Calculated properties

crystal & space group & system & theory & remark & result & expt. \\
\hline
Sn₃VSe₈ & P2/m & - & DFT (r2SCAN) & - & DOS near EF (about ±0.4 eV) 0.356 states/eV per atom; spin polarization P close to the Fermi level 47.04 %; maximum local spin moment 1.434 μ_B & - \\
WMo₂B₆ & R-3m & - & WC & - & DOS near EF (about ±0.4 eV) 0.400 states/eV per atom & - \\
NbZrB₄ & Pmma & 2:2 superlattice & hybrid DFT (HSE06) & - & DOS near EF (about ±0.4 eV) 0.233 states/eV per atom & - \\
Ti3CoIr2Al6 & Cmmm & - & DFT (LDA) & - & DOS near EF (about ±0.4 eV) 0.677 states/eV per atom & - \\
TaB₂ & P6₃/mmc & - & DFT-PBEsol & - & DOS near EF (about ±0.4 eV) 0.107 states/eV per atom; G_VRH 243.4 GPa; VRH Young's modulus 573.5 GPa; elastic stiffness coefficient c11 582.6 GPa; elastic stiffness coefficient c12 131.6 GPa; elastic stiffness coefficient c13 146.5 GPa & TaB2 (P6/mmm): shear modulus 228 GPa (powder), Young's modulus 551 GPa \\
Pt₅S₃Se₅Te₂ & P3m1 & under biaxial strain of -2% in the (0001) plane & HSE06+D3(BJ) & doubtful: it relaxed to a cell whose proportions differ from the given one's by over 8% & DOS near EF (about ±0.4 eV) 0.158 states/eV per atom; E(ε) − E(0) 8.560 meV/atom; mean biaxial stress (tension positive) -3.735 GPa & - \\
L10 MnIr & P4/mmm & +2.25% uniaxial deformation along [001], cell otherwise fixed & DFT (r2SCAN) & - & DOS near EF (about ±0.4 eV) 1.135 states/eV per atom; highest zone-center phonon frequency of the computed cell 238.2 cm-1; maximum local spin moment 3.565 μ_B; E(ε) − E(0) 5.472 meV/atom; stress along the uniaxial loading direction (positive for tension) 4.897 GPa & - \\
ZrScSiGeAs₂ & Pmm2 & - & HSE12s & - & DOS near EF (about ±0.4 eV) 0.419 states/eV per atom; excess enthalpy over a mechanical mixture of P4mm ScZrGe₂As₂ and P4mm ScZrSi₂As₂ 4.183 meV/atom & - \\
In₂Ag₂La & Fmmm & - & DFT-PBEsol & - & DOS near EF (about ±0.4 eV) 0.625 states/eV per atom; highest zone-center phonon frequency of the computed cell 194.4 cm-1 & - \\
Pd₃NiPt₄Si₄ & I-42m & - & HSE12 & - & DOS near EF (about ±0.4 eV) 0.083 states/eV per atom & - \\
ZrTiAu2Al2 & C2/m & - & DFT-PBEsol & - & DOS near EF (about ±0.4 eV) 0.776 states/eV per atom; highest zone-center phonon frequency of the computed cell 337.9 cm-1 & - \\
hcp Au & P6₃/mmc & - & hybrid DFT (HSE06) & - & DOS near EF (about ±0.4 eV) 0.242 states/eV per atom & - \\